Heusler MnCoGa2 (Fm-3m): theory against experiment

### Net moment
| source | value | notes |
|---|---|---|
| DFT (r2SCAN) | 1.11 μB/atom | calculated |
| measured | 0.335 μB | saturation moment per atom, 5 K, magnetometry |

### Volume
| source | value | notes |
|---|---|---|
| DFT (r2SCAN) | 12.91 Å³/atom | calculated |
| measured | 12.47 Å³/atom | diffraction |